DFT results

GGA-PBE run on ordered Zn0.5Hg0.5Br2, two-dimensional crystal (remark: doubtful) finished: electron effective mass = 0.40 m_e
PBE+D4 run on orthorhombic LiBOTe (space group Pmm2) finished: D(E) averaged from about 0.2 eV below to about 0.2 eV above EF = 0.207 states/eV per atom, average band velocity magnitude at EF = 8.358 10⁵ m/s
LAK run on tetragonal Si2C3 (space group I-4m2), -2.4% uniaxial strain parallel to [001] finished: cell volume per atom = 9 Å³ per atom
DFT-LDA run on orthorhombic GaAlPSb (space group Pmm2) finished: calculated smallest direct gap = 0.296 eV
GGA-PBEsol run on tetragonal AuCl (space group I4_1/amd) (remark: doubtful) finished: mean NN distance = 2.312 Å
MACE-MPA-0 (machine-learned potential) run on Zr2Cd (space group I4/mmm) finished: minimum optical phonon frequency ω_min at the Γ point (imaginary modes negative) = 95.93 cm⁻¹
optB86b-vdW run on hexagonal MoReTe4 (space group P-6m2), under an applied pressure of 3 GPa (remark: doubtful: the k-mesh, or the interpolation on it, may be too coarse) finished: DOS at the Fermi level = 0.664 states/eV per atom
GFN1-xTB (tight binding) run on rock-salt AgBr (space group Fm-3m), under an applied pressure of 6 GPa finished: calculated Eg = 1.7 eV [measured: AgBr (Fm-3m) at ambient pressure: band gap = 2.5 eV (powder, UV-vis diffuse reflectance)]